Simulation summary

[r2SCAN+rVV10] CuAlIBr3 (P1): electron band mass = 0.36 m0
[DFT-r2SCAN] Fe2PtGe (P4/mmm): number of electrons in occupied 4p states per Ge atom = 3.1, occupied Ge 4p band centre relative to EF = -4.83 eV
[DFT-r2SCAN] Ba6Ag5Ga (Immm): ε2^inter(3 eV) = 8.1, ε2^inter(5 eV) = 4.4
[r2SCAN+rVV10] C1 La3 Sb1 (Cmcm): occupied Sb 5s band centre relative to EF = -9.21 eV, number of electrons in occupied 5p states per Sb atom = 3.7, occupied Sb 5p band centre relative to EF = -2.48 eV
[DFT-r2SCAN] trirutile lithium hexafluorogermanate: hole effective mass in the ab plane = 3.8 m0, mh* along c = 5.1 m0
[DFT-r2SCAN] Tm2 Zn17 (R-3m) (remark: metallic, and in good metals electrons carry most of the heat): electron thermal conductivity ke at 300 K (WF law) = 43 W/m·K, Pugh's ductility index (B/G) = 1.55, longitudinal sound velocity vL = 4.67 km s⁻¹, transverse sound velocity = 2.75 km s⁻¹, mean sound velocity vm = 3.05 km s⁻¹, Debye characteristic temperature = 366 K, theoretical minimum κL = 0.92 W/m·K
[DFT-r2SCAN] NbGeSb (P4/nmm): ħω_p = 2.17 eV, root mean square (RMS) electron velocity on the Fermi surface = 3.88 ×10⁵ m/s, bulk resistivity × electron mean free path = 45.9 ×10⁻¹⁶ Ω m², smallest intraband plasma frequency = 2.01 eV, maximum plasma frequency = 2.24 eV, ρλ product along the best axis = 41.4 ×10⁻¹⁶ Ω m²
[DFT-r2SCAN] La5 Ni2 Si1 (I4/mcm): resistivity × MFP, worst axis = 47.5 ×10⁻¹⁶ Ω m²
[DFT-r2SCAN] Cd2 O7 Ru2 (Fd-3m): bulk modulus B0 = 181 GPa
[DFT-r2SCAN] Co1 H6 K1 Mg1 (P312): average Bader charge of K = 0.84 e, average Bader charge of Mg = 1.67 e, average Bader charge of Co = 0.41 e, average Bader charge of H = -0.49 e
[DFT-r2SCAN] Li5 Rh6 U1 (Cmmm): average atomic basin volume of lithium from Bader analysis = 2.9 Å³, average atomic basin volume of uranium from Bader analysis = 16.9 Å³, average atomic basin volume of rhodium from Bader analysis = 21.4 Å³
[r2SCAN+rVV10] C22H19CuN3O5S (P1): formation enthalpy = -0.19 eV atom⁻¹
[r2SCAN+U] Am1 Cr1 O3 (Pnma): average Bader charge of Cr = 1.86 e, average Bader charge of Am = 2.07 e, average Bader charge of O = -1.31 e
[r2SCAN+rVV10] I6 Mg1 Pa1 (C2/m): principal component of the electric field gradient at the magnesium site = 0.95 ×10²¹ V/m², (Vxx − Vyy)/Vzz at the Mg site = 0.18, size of the Mg NMR quadrupolar coupling CQ = 4.55 MHz, frequency of the uppermost Mg NQR line = 1.36 MHz
[DFT-r2SCAN] Tl2MnInO6 (P1): Mn spin moment magnitude (with SOC) = 3.22 μB
[DFT-r2SCAN] D1a WNi4: G = 106 GPa, Young modulus = 279 GPa, Poisson's ratio (μ) = 0.32, density = 12.2 g cm⁻³, inverse volume compressibility = 263 GPa, AU = 1.2 [expt.: WNi4 (alloy, Fm-3m): Young's modulus = 253 GPa (film, nanoindentation)]